C2O4N4S3 (C2/c): theory against experiment

Volume
- calculated, HSE06+D3(BJ): 15.31 Å³/atom
- calculated, rVV10: 14.85 Å³/atom
- calculated, r2SCAN+D3(BJ)-ATM: 15.06 Å³/atom
- calculated, r2SCAN+rVV10: 14.63 Å³/atom
- calculated, HSE06+D3: 15.71 Å³/atom
- calculated, r2SCAN+D3(BJ): 14.91 Å³/atom
- calculated, MACE-MPA-0+D3(BJ) (machine-learned potential): 15.8 Å³/atom
- calculated, DFT-LDA: 13.73 Å³/atom
- calculated, PET-OMAD-S+D3(BJ) (machine-learned potential): 14.61 Å³/atom
- lab: 15.61 Å³/atom (293 K, diffraction)